Q: What does r²SCAN give for orthorhombic Ba₂PdGe (Amm2)?
A: The formation energy is -0.66 eV/atom.

Q: What does GGA-PBEsol give for LiBeAs (P63mc)?
A: The elastic constant C13 is 25.09 GPa, the elastic constant C33 is 147.0 GPa, the elastic constant C44 is 64.67 GPa, the Poisson's ratio (Hill average) is 0.167, the longitudinal speed of sound in a polycrystal is 6.440 km/s and the transverse speed of sound in a polycrystal is 4.073 km/s.

Q: What does GGA-PBEsol give for tetragonal Rb₂H₂S (I4/mmm) (remark: without LO-TO splitting)?
A: The highest zone-center phonon frequency is 4001 cm-1.

Task: estimate the PET-OMat-S (machine-learned potential) result for monoclinic Cu₂CdSiS₂Te₂ (C2) (+1% uniaxial deformation along [001]).
Answer: lowest optical phonon at the zone centre (negative if imaginary) 49.12 cm⁻¹

Q: What does GGA-PBEsol give for cubic AuNi₃ (Pm-3m) (remark: without LO-TO splitting)?
A: The highest zone-center phonon frequency is 257 cm-1.

Task: estimate the PET-OMat-S (machine-learned potential) result for tetragonal Co₈RhPt (P4/m).
Answer: formation energy 0.00 eV/atom

Task: estimate the GGA-PBEsol result for cubic Cd₃HgO₄ (Pm-3m).
Answer: volume 13.2 Å³/atom

Q: What does rSCAN give for SrPd2P4 (I4/mmm) (remark: doubtful: it includes the strain energy of another functional's geometry)?
A: The formation energy is -0.70 eV/atom.

Q: What does r²SCAN give for TaAl (P63/mmc)?
A: The elastic Debye temperature is 410.0 K.

Q: What does r²SCAN give for isokite (CaMgPO₄F) (shear strain of +2.25% between the [100] and [010] directions)?
A: The static dielectric constant is 11.6.

Task: estimate the r²SCAN result for tetragonal BaCuIn₃ (I-4m2).
Answer: formation energy -0.34 eV/atom

Task: estimate the HSE result for rhombohedral sodium azide.
Answer: volume 14.9 Å³/atom

Q: What does revTPSS give for B11 TiAg (P4/nmm) (shear strain of +1.2% between the [100] and [001] directions)?
A: The computed band gap is 0.00 eV.

Task: estimate the PET-OMat-S+D3(BJ) (machine-learned potential) result for hexagonal zirconium disulfide (ZrS₂) (P6₃mc) (+3% uniaxial deformation along [11-20]).
Answer: energy relative to the unstrained cell 7.309 meV/atom and uniaxial stress, positive in tension 3.481 GPa

Task: estimate the r2SCAN+D4 result for orthorhombic calcium fluoride (CaF₂) (Pnnm).
Answer: computed smallest direct gap 7.621 eV
In experiments on CaF2 (Fm-3m), the smallest direct gap is 12.1 eV (far-UV reflectance).

Q: What does HISS+SOC give for BeZn2S3 (Imm2)?
A: The computed smallest direct gap is 4.709 eV.

Q: What does r²SCAN give for monoclinic W₃Ge₅As (C2)?
A: The formation energy is 0.30 eV/atom.

Q: What does GGA-PBEsol give for HgMg3Te4 (P-43m)?
A: The birefringence (extraordinary less ordinary index) is 0.000.

Task: estimate the PET-OMat-S (machine-learned potential) result for orthorhombic Mg₃SSe₂ (Immm) (biaxially strained by +2% in the (001) plane).
Answer: mean lattice thermal conductivity at 300 K 3.146 W/(m K) and mean lattice thermal conductivity at 300 K with a single isotope of each element 3.167 W/(m K)

Task: estimate the r2SCAN+D3(BJ) result for monoclinic Zr₂TiS₃H₃Cl₃ (Cm).
Answer: hole mass (harmonic mean over directions) 0.928 m_e

Q: What does GGA-PBEsol give for antifluorite magnesium silicide (biaxially strained by -1.5% in the (110) plane)?
A: The volume is 20.6 Å³/atom.
Measurements on unstrained Mg2Si (Fm-3m) find a volume of 21.34 Å³/atom (diffraction).

Q: What does PET-MAD-S 1.6+D3(BJ) (machine-learned potential) give for Li2TiF6 (P-31m) (remark: without LO-TO splitting)?
A: The highest zone-center phonon frequency is 596 cm-1.

Q: What does PET-MAD-S 1.6 (machine-learned potential) give for tetragonal Ti₂Rh (I4/mmm) (biaxially strained by -0.5% in the (100) plane)?
A: The volume is 15.2 Å³/atom.

Task: estimate the OFR2 result for La2Fe2Al2C (C2/m).
Answer: volume 18.5 Å³/atom